Al₂AsSb [R3m] by PBEsol0 => calculated smallest direct gap 1.684 eV
K₂ZnZrSe₄ [F4̄3m] by PBE => calculated smallest direct gap 1.287 eV
YCrO₃ [R3̄c] by HSE06 => calculated smallest direct gap 4.577 eV, largest spin moment on one atom 2.830 μB [experiment: YCrO3 (orthorhombic perovskite, Pnma): ordered moment 2.45 μB (for Cr, 12 K, neutron powder diffraction)]
Mg2SnGeO6 [Cm] by r2SCAN => calculated smallest direct gap 1.043 eV
NbBiO5 [Cc] by r2SCANh => calculated smallest direct gap 1.635 eV
SnSi₄C₅ [I4̄] by PW91 => calculated smallest direct gap 2.183 eV
SrBiO2Cl [Cmcm] by PBEsol => calculated smallest direct gap 3.465 eV [experiment: band gap 3.5 eV (powder)]
HfTi₂SiO₈ [Pmmm], under 2.5 GPa pressure by B3LYP => calculated smallest direct gap 3.153 eV
BC2N [Pmm2] by PBE => calculated smallest direct gap 1.886 eV
rock-salt SrSe [Fm3̄m], +2.4% strain applied along the [001] axis by PBE0 => calculated smallest direct gap 4.469 eV [experiment: unstrained SrSe (NaCl type, Fm-3m): smallest direct gap 4.47 eV (single crystal, 2 K, direct gap at X point)]
MgZnO₂ [C2/m] by HSE06@PBE => calculated smallest direct gap 4.027 eV [experiment: MgZnO2 (alloy, P63mc): band gap 4.5 eV (film)]
Al₆As₅Sb [P3m1], biaxial ε∥ = +0.5%, (0001) plane by HSE06@PBE => calculated smallest direct gap 1.312 eV
HfNiSn half-Heusler by HSE06 => calculated smallest direct gap 1.462 eV
Ga2SeS [P63mc], +2% uniaxial strain along [1-100], other dimensions held by HSE06@PBE => calculated smallest direct gap 1.771 eV
InGa₇Se₄S₄ [Cm], +2% strain applied along the [010] axis by r2SCAN+D3(BJ) => calculated smallest direct gap 1.342 eV
ZnInPS [R3m] by HSE06@PBE => calculated smallest direct gap 1.554 eV
Ba₃Ti₂SnO₉ [P4/mmm] by PBE0 => calculated smallest direct gap 4.082 eV
Li₃OBr [Pm3̄m], cell parameters taken from Li₃OCl by PBEsol => calculated smallest direct gap 4.387 eV
NaLaHf₂O₆ [P4/mmm] by PBEsol => calculated smallest direct gap 3.697 eV
β-quartz SiO₂ by PBE+D3(BJ) => calculated smallest direct gap 5.782 eV [experiment: SiO2 (P42/mnm): optical gap 8.75 eV (single crystal, 290 K, optical absorption threshold)]
Mg3CdO4 [Pm-3m] by PBE+D3(BJ) => calculated smallest direct gap 3.152 eV
zinc-blende GaN [F4̄3m], +1.6% strain applied along the [001] axis by LDA => calculated smallest direct gap 1.747 eV [experiment: unstrained GaN (zincblende, F-43m): band gap 3.3 eV (extrapolated to 0 K)]
La₂PbHfO₆ [R3̄], under 8 GPa pressure by HSEsol => calculated smallest direct gap 3.335 eV
AlBNP [P-6m2], on the lattice of GaBNP by HSE06@PBE => calculated smallest direct gap 1.318 eV
NaSi [C2/c], +2.4% biaxial strain in the (001) plane, other dimensions held by HSE06@PBE => calculated smallest direct gap 1.695 eV
In₂GaP₃ [P3m1] by PBE+D3 => calculated smallest direct gap 0.442 eV
In₂GaAlO₆ [P6̄m2] by HSEsol => calculated smallest direct gap 3.747 eV
Sr₃HfTi₂O₉ [P4/mmm], +2.4% strain applied along the [001] axis by r2SCAN => calculated smallest direct gap 2.514 eV
Pb₂ZrTiO₆ [P4mm], +1% strain applied along the [110] axis by HSE06 => calculated smallest direct gap 4.162 eV
ScIn₂AlO₆ [R3] by r2SCAN => calculated smallest direct gap 3.639 eV
HfZrO₄ [Pc] by WC => calculated smallest direct gap 4.099 eV
lonsdaleite (C) [P63/mmc] by B3PW91 => calculated smallest direct gap 6.868 eV [experiment: C (diamond, Fd-3m): smallest direct gap 7.4 eV (single crystal, 300 K, type IIa, optical)]